DFT results

* CaSn2S3 in P-3m1, #164, at 3 GPa: PET-MAD-S 1.6 (machine-learned potential) volume 23.4 Å³ per atom
* W3GaC2 in P6_3/mmc, #194, -1.6% (0001) biaxial strain: PBEsol volume 12.0 Å³ per atom
* Ag2PdSn in P3m1: r2SCAN volume 18.6 Å³ per atom
* chalcopyrite copper aluminum ditelluride: r2SCAN volume 27.4 Å³ per atom
* NbTiW4CN5 in Pm: PBEsol volume 10.0 Å³ per atom
* Pd3Cu2In2 in R-3m: SevenNet-0 (machine-learned potential) volume 16.5 Å³ per atom
* BeHg5Te6 in P3m1, #156: PET-OMat-S (machine-learned potential) volume 34.5 Å³ per atom
* Zr2TiWN4 in C2/m, #12, -1.5% (100) biaxial strain: r2SCAN volume 10.7 Å³ per atom
* Y3FeInS7 in P6_3, #173: r2SCAN volume 20.9 Å³ per atom
* TaRhCo2 in P4/mmm, #123, -1% (100) biaxial strain: r2SCAN volume 12.6 Å³ per atom
* WMo2CrC4 in Pmm2, #25, ordered Pmm2 structure with 22% unlike-atom pairs: r2SCAN volume 9.9 Å³ per atom
* Ba3Ag3Cd2InGe6 in F222: r2SCAN volume 24.1 Å³ per atom
* AuPbBi in Fddd, #70: PBEsol volume 25.5 Å³ per atom
* AgSnGe2Te4 in P2/m, +1.5% uniaxial strain along [010]: PET-OMat-S (machine-learned potential) volume 27.9 Å³ per atom
* La326 in I4/mmm, #139, at 4 GPa: MACE-MPA-0 (machine-learned potential) volume 14.0 Å³ per atom [measured: La3Ni2O6 (I4/mmm) at ambient pressure: volume = 13.83 Å³/atom (298 K, diffraction)]
* Cs4WO5 in I4, #79: HSE06 volume 24.0 Å³ per atom